{"formula": "BaCa2LaIr", "sg": "P4/mmm", "xc": "PBEsol", "resistivity–mean free path product in the basal plane [10⁻¹⁶ Ω m²]": 21.39, "ρλ along the c-axis [10⁻¹⁶ Ω m²]": 27.26, "ν_VRH": 0.281, "aggregate compressional wave velocity VP [km s⁻¹]": 3.432, "shear sound speed (polycrystalline) [km s⁻¹]": 1.893, "elastic Debye temperature θD [K]": 190.0}
{"formula": "hexagonal Au₅Y", "sg": "P6/mmm", "xc": "PBEsol", "resistivity–mean free path product in the basal plane [10⁻¹⁶ Ω m²]": 23.15, "ρλ along the c-axis [10⁻¹⁶ Ω m²]": 8.748, "ν_VRH": 0.377, "aggregate compressional wave velocity VP [km s⁻¹]": 3.564, "shear sound speed (polycrystalline) [km s⁻¹]": 1.582, "elastic Debye temperature θD [K]": 196.5}
{"formula": "tetragonal HfMoTa₂", "sg": "P4/mmm", "case": "with the lattice vectors of TiTa₂Mo", "xc": "r2SCAN", "resistivity–mean free path product in the basal plane [10⁻¹⁶ Ω m²]": 4.893, "ρλ along the c-axis [10⁻¹⁶ Ω m²]": 8.327}
{"formula": "tetragonal AuGaSrZn₂", "sg": "I4mm", "xc": "PBEsol", "resistivity–mean free path product in the basal plane [10⁻¹⁶ Ω m²]": 11.07, "ρλ along the c-axis [10⁻¹⁶ Ω m²]": 14.90, "ν_VRH": 0.362, "aggregate compressional wave velocity VP [km s⁻¹]": 3.489, "shear sound speed (polycrystalline) [km s⁻¹]": 1.621, "elastic Debye temperature θD [K]": 199.6}
{"formula": "trigonal Lu₃S₂Se", "sg": "P3̄m1", "xc": "PBEsol", "resistivity–mean free path product in the basal plane [10⁻¹⁶ Ω m²]": 12.03, "ρλ along the c-axis [10⁻¹⁶ Ω m²]": 13.55, "ν_VRH": 0.314, "aggregate compressional wave velocity VP [km s⁻¹]": 4.154, "shear sound speed (polycrystalline) [km s⁻¹]": 2.164, "elastic Debye temperature θD [K]": 267.5}
{"formula": "SrPtSi3", "sg": "I4mm", "xc": "PBEsol", "resistivity–mean free path product in the basal plane [10⁻¹⁶ Ω m²]": 15.27, "ρλ along the c-axis [10⁻¹⁶ Ω m²]": 20.02, "ν_VRH": 0.280, "aggregate compressional wave velocity VP [km s⁻¹]": 5.227, "shear sound speed (polycrystalline) [km s⁻¹]": 2.891, "elastic Debye temperature θD [K]": 364.8, "experiment": "Debye temperature 343 K (polycrystal, calorimetric, low-temperature heat capacity)"}
{"formula": "hexagonal GeIrTi", "sg": "P6̄m2", "xc": "LDA", "resistivity–mean free path product in the basal plane [10⁻¹⁶ Ω m²]": 14.52, "ρλ along the c-axis [10⁻¹⁶ Ω m²]": 5.949}
{"formula": "tetragonal CuMgSc", "sg": "I4mm", "xc": "r2SCAN", "resistivity–mean free path product in the basal plane [10⁻¹⁶ Ω m²]": 10.39, "ρλ along the c-axis [10⁻¹⁶ Ω m²]": 9.378}
{"formula": "hexagonal Ni₂SbSn", "sg": "P6̄m2", "xc": "PBEsol", "resistivity–mean free path product in the basal plane [10⁻¹⁶ Ω m²]": 7.970, "ρλ along the c-axis [10⁻¹⁶ Ω m²]": 16.18}
{"formula": "SrCoSi", "sg": "P4/nmm", "xc": "PBEsol", "resistivity–mean free path product in the basal plane [10⁻¹⁶ Ω m²]": 20.40, "ρλ along the c-axis [10⁻¹⁶ Ω m²]": 16.54, "ν_VRH": 0.197, "aggregate compressional wave velocity VP [km s⁻¹]": 4.332, "shear sound speed (polycrystalline) [km s⁻¹]": 2.662, "elastic Debye temperature θD [K]": 312.7}
{"formula": "tetragonal IrPd", "sg": "P4/mmm", "xc": "optB86b-vdW", "resistivity–mean free path product in the basal plane [10⁻¹⁶ Ω m²]": 4.973, "ρλ along the c-axis [10⁻¹⁶ Ω m²]": 4.766}
{"formula": "hexagonal Ga₅Sr", "sg": "P6/mmm", "xc": "PBEsol", "resistivity–mean free path product in the basal plane [10⁻¹⁶ Ω m²]": 8.354, "ρλ along the c-axis [10⁻¹⁶ Ω m²]": 18.87, "ν_VRH": 0.319, "aggregate compressional wave velocity VP [km s⁻¹]": 3.564, "shear sound speed (polycrystalline) [km s⁻¹]": 1.836, "elastic Debye temperature θD [K]": 224.5}
{"formula": "platinum", "case": "biaxial ε∥ = +0.75%, (111) plane", "xc": "MGGAC", "resistivity–mean free path product in the basal plane [10⁻¹⁶ Ω m²]": 4.195, "ρλ along the c-axis [10⁻¹⁶ Ω m²]": 3.559}
{"formula": "tetragonal O₂YZr", "sg": "P4/mmm", "xc": "r2SCAN", "resistivity–mean free path product in the basal plane [10⁻¹⁶ Ω m²]": 7.514, "ρλ along the c-axis [10⁻¹⁶ Ω m²]": 9.091}
{"formula": "Y3PdAg2", "sg": "P4/mmm", "xc": "PBEsol", "resistivity–mean free path product in the basal plane [10⁻¹⁶ Ω m²]": 10.64, "ρλ along the c-axis [10⁻¹⁶ Ω m²]": 12.32, "ν_VRH": 0.335, "aggregate compressional wave velocity VP [km s⁻¹]": 4.112, "shear sound speed (polycrystalline) [km s⁻¹]": 2.047, "elastic Debye temperature θD [K]": 243.2}
{"formula": "tetragonal RuSiV", "sg": "I4mm", "case": "with the lattice vectors of MoRuSi", "xc": "PBEsol", "resistivity–mean free path product in the basal plane [10⁻¹⁶ Ω m²]": 13.61, "ρλ along the c-axis [10⁻¹⁶ Ω m²]": 8.057}